Computed values

When Y6Ni2N (P21/c) is calculated with r2SCAN meta-GGA (remark: metallic, and in good metals electrons carry most of the heat), the bulk over shear modulus is 2.41, the longitudinal sound speed is 4.40 km/s, the transverse sound speed is 2.28 km/s, the mean sound speed is 2.55 km/s, the Debye temperature is 266 K and the minimum lattice thermal conductivity is 0.61 W/(m K).
We ran r2SCAN meta-GGA on RbC4N5 (P21/c) and found that its volume is 17 Å³ per atom. Experiment gives it a volume of 16.81 Å³/atom (100 K, diffraction).